First-principles data

With DFT (PBEsol), we obtain for hexagonal YNi2Zn (P63/mmc, #194) (remark: without LO-TO splitting) a highest zone-center phonon of 259 cm-1. Calculations on Y4Sn2N (I4/mmm) with DFT (PBEsol) yield a density of states within about 0.2 eV of the Fermi level of 0.792 states/eV per atom, a shear modulus (Hill average) of 38.42 GPa, a Young's modulus (Hill average) of 99.16 GPa, an elastic constant C11 of 156.3 GPa, an elastic constant C12 of 32.78 GPa and an elastic constant C13 of 46.89 GPa. Calculations on orthorhombic NbCu5 (Cmmm, #65) with DFT (PBEsol) yield a density of states within about 0.2 eV of the Fermi level of 0.399 states/eV per atom. Experimentally, ZrCu2In (Fm-3m) at ambient pressure has a = 6.37 Å (diffraction). With DFT (PBEsol), we obtain for cubic ZrCu2In (Fm-3m, #225) (at 6 GPa) a lattice constant a of 6.260 Å, a density of 9.021 g/cm³, a mean distance to the nearest neighbour of 2.711 Å, a shortest distance from Zr to its first shell of neighbours of 2.711 Å, a longest distance from Zr to its first shell of neighbours of 2.711 Å and a change in volume of -4.028 %. Calculations on MgMnPt4Au2N2 (I4/mmm) with PBEsol+SOC (remark: not the ground state) yield a density of states within about 0.2 eV of the Fermi level of 0.312 states/eV per atom, a largest spin moment on one atom of 3.337 μB and a largest orbital moment on one atom, in size of 0.018 μB. Calculations on LaTi2Si2N (I4/mmm) with r2SCAN meta-GGA (remark: doubtful: the average over energy may be far from the value at the Fermi level itself, and can even change the other way) yield a density of states within about 0.2 eV of the Fermi level of 0.896 states/eV per atom. Calculations on monoclinic MoGeO2 (C2/m, #12) (biaxial ε∥ = -3%, (010) plane) with HSE06 hybrid DFT yield a calculated band gap of 0.00 eV. With SG4, we obtain for PdZn3 (Cmcm) a density of states within about 0.2 eV of the Fermi level of 0.319 states/eV per atom. With r2SCAN meta-GGA, we obtain for monoclinic Ga4Al3N5As2 (Cm, #8) a mean distance from As to its 4 nearest neighbours of 2.404 Å. Calculations on hexagonal HfCoP (P-62m, #189) (using the NbCoP cell parameters) with r2SCAN meta-GGA yield a density of states within about 0.2 eV of the Fermi level of 0.558 states/eV per atom. With r2SCAN meta-GGA, we obtain for monoclinic Na2In4I3Cl3 (C2, #5) a hole mass (harmonic mean over directions) of 0.617 m_e and a highest zone-centre vibration of the computed cell of 217.5 cm⁻¹. With HSE06 hybrid DFT, we obtain for tetragonal W2Al (I4/mcm, #140) (using the Nb2Al cell parameters) a calculated band gap of 0.00 eV.